We ran PBE on a neutral vacancy on the nitrogen sublattice (VN) (site 2 of 2) in orthorhombic MgSiN2 (32-atom cell) and found that its calculated largest gap near E_F is 2.007 eV and its calculated occupied-unoccupied gap is 0.409 eV. As measured, undoped MgSiN2 (wurtzite-type superstructure, orthorhombic, Pna21) has a band gap of 5.6 eV (powder, X-ray absorption and emission spectroscopy).

When a neutral As interstitial in Ga2Al3As3Sb2 (P1) (30-atom cell, from the pure elements) is calculated with PBEsol, the formation energy is 2.16 eV.